Computed values

Formula  Symmetry  Case  Theory  Result  experiment
PtNi3GeSi  P3m1  -  PBEsol  ρ_calc 10.97 g/cm3; average nearest-neighbor distance 2.386 Å; cell parameter a 3.976 Å; c 5.218 Å; average distance from the Pt site to its 14 nearest neighbors 2.675 Å  -
Zn2SSe  P-4m2  -  PBEsol  ρ_calc 4.840 g/cm3; average nearest-neighbor distance 2.359 Å; cell parameter a 3.886 Å; c 5.494 Å; shortest Zn–X distance (X any atom) 2.338 Å  -
ZrTaTi2Si4  Pmmm  -  r2SCAN  ρ_calc 6.356 g/cm3; average nearest-neighbor distance 2.621 Å; cell parameter a 3.673 Å; cell parameter along the b axis 4.508 Å; c 7.577 Å; average distance from the Ta site to its 12 nearest neighbors 2.808 Å  -
KSnSb  P63mc  -  r2SCAN  ρ_calc 4.200 g/cm3; average nearest-neighbor distance 3.132 Å; cell parameter a 4.411 Å; c 13.12 Å; average distance from the Sb site to its 3 nearest neighbors 2.917 Å  a = 4.359, c = 13.15 Å (experimental value quoted from Lii and Haushalter)
La5ScO9 (lanthanum scandium oxide)  R3  -  PBEsol  ρ_calc 6.310 g/cm3; average nearest-neighbor distance 2.262 Å; cell parameter a 6.637 Å; c 18.28 Å; average distance from the Sc site to its 4 nearest neighbors 2.018 Å  -
Co  I-43m  -  PBE  ρ_calc 8.821 g/cm3; average nearest-neighbor distance 2.312 Å; cell parameter a 8.633 Å; average distance from the Co site to the atoms in its nearest-neighbour shell 2.556 Å  Co (P63/mmc): density 8.83 g/cm³ (288 to 293 K)
Ba3HfSn2O9  Cmmm  -  PBE  ρ_calc 7.306 g/cm3; average nearest-neighbor distance 2.264 Å; cell parameter a 5.919 Å; cell parameter along the b axis 17.76 Å; c 4.204 Å; average distance from the Sn site to its 6 nearest neighbors 2.097 Å  -
In2GeHfO7  Cm  -  PBEsol  ρ_calc 6.381 g/cm3; average nearest-neighbor distance 1.888 Å; cell parameter a 6.680 Å; cell parameter along the b axis 8.911 Å; c 5.281 Å; β (conventional cell) 101.0 °  -
MoV  Cmmm  -  PBE  ρ_calc 8.347 g/cm3; average nearest-neighbor distance 2.633 Å; cell parameter a 3.090 Å; cell parameter along the b axis 4.436 Å; c 4.264 Å; average distance from the Mo site to its 8 nearest neighbors 2.668 Å  -
SrCaScGeO6  F-43m  -  PBEsol  ρ_calc 4.750 g/cm3; average nearest-neighbor distance 2.066 Å; cell parameter a 7.815 Å; average distance from the Ge site to its 6 nearest neighbors 1.871 Å  -
Sr2ZrNbO6 (strontium zirconium niobium oxide)  P4/mmm  -  PBEsol  ρ_calc 5.581 g/cm3; average nearest-neighbor distance 2.193 Å; cell parameter a 4.074 Å; c 8.164 Å; average distance from the Nb site to its 6 nearest neighbors 2.024 Å  -
LuAP (LuAlO3)  P63/mmc  -  PBEsol  ρ_calc 7.373 g/cm3; average nearest-neighbor distance 1.926 Å; cell parameter a 3.366 Å; c 11.47 Å; average distance from the Lu site to its 6 nearest neighbors 2.205 Å  a = 3.614, c = 10.5 Å; LuAlO3 (perovskite, Pnma): density 8.34 g/cm³ (single crystal)
ZnGa2As2 (zinc gallium arsenide)  Cmmm  -  r2SCAN  ρ_calc 6.203 g/cm3; average nearest-neighbor distance 2.642 Å; cell parameter a 3.777 Å; cell parameter along the b axis 18.70 Å; c 2.688 Å; average distance from the Zn site to its 6 nearest neighbors 2.660 Å  -
ordered Sn0.5Si0.5O2  Cc  -  PBE  ρ_calc 2.911 g/cm3; average nearest-neighbor distance 1.742 Å; cell parameter a 11.14 Å; β (conventional cell) 117.8 °; average distance from the Sn site to its 4 nearest neighbors 1.967 Å  -
Si7C  P-43m  (001) plane strained biaxially by -3%  r2SCAN  ρ_calc 2.608 g/cm3; average nearest-neighbor distance 2.101 Å; d_min(C–first shell) 1.984 Å; d_max from C to its first coordination shell 1.984 Å; out-of-plane strain normal to (001) 2.089 %  -
GeBi4Te7  P-3m1  -  rVV10  ρ_calc 7.169 g/cm3; average nearest-neighbor distance 3.122 Å; cell parameter a 4.459 Å; c 24.24 Å; average distance from the Bi site to its 6 nearest neighbors 3.217 Å  density 7.638 g/cm³ (trigonal, from X-ray cell), a = 4.352 Å (hexagonal)
ordered Hf0.2Zr0.8S2  R-3m  -  PBE  ρ_calc 4.693 g/cm3; average nearest-neighbor distance 2.701 Å; cell parameter a 4.420 Å; c 54.21 Å; average distance from the S site to its 4 nearest neighbors 2.708 Å  -
intermetallic NiSn4  Ccce  -  PBE  ρ_calc 7.553 g/cm3; average nearest-neighbor distance 2.737 Å; cell parameter a 6.360 Å; cell parameter along the b axis 11.62 Å; c 6.351 Å; average distance from the Ni site to its 8 nearest neighbors 2.744 Å  -
Mg2ScBiO6 (magnesium scandium bismuth oxide)  P4/mmm  -  PBE  ρ_calc 4.824 g/cm3; average nearest-neighbor distance 2.137 Å; cell parameter a 4.081 Å; c 8.238 Å; average distance from the Mg site to its 12 nearest neighbors 2.877 Å  -
ordered Ge0.125Si0.875  R3m  -  PBEsol  ρ_calc 2.747 g/cm3; average nearest-neighbor distance 2.356 Å; cell parameter a 3.861 Å; c 37.82 Å; average distance from the Ge site to its 4 nearest neighbors 2.383 Å  -
intermetallic CuAl3  P63/mmc  -  PBEsol  ρ_calc 4.058 g/cm3; average nearest-neighbor distance 2.728 Å; cell parameter a 5.508 Å; c 4.501 Å; average distance from the Al site to its 12 nearest neighbors 2.756 Å  -
Hf2Ru2VN5 (hafnium ruthenium vanadium nitride)  I4/mmm  -  PBEsol  ρ_calc 11.10 g/cm3; average nearest-neighbor distance 2.089 Å; cell parameter a 3.072 Å; c 21.56 Å; average distance from the Ru site to its 6 nearest neighbors 2.177 Å  -
intermetallic RuCoAl2  P4/mmm  -  PBEsol  ρ_calc 7.224 g/cm3; average nearest-neighbor distance 2.505 Å; cell parameter a 2.913 Å; c 5.795 Å; average distance from the Co site to its 8 nearest neighbors 2.492 Å  -
berlinite-type gallium orthophosphate  -  -  PBE  ρ_calc 3.370 g/cm3; average nearest-neighbor distance 1.599 Å; cell parameter a 4.999 Å; c 11.25 Å; shortest Ga–X distance (X any atom) 1.842 Å  density 3.57 g/cm³ (α-quartz homeotype, single crystal, 298 K), a = 4.899, c = 11.034 Å (293 K, diffraction)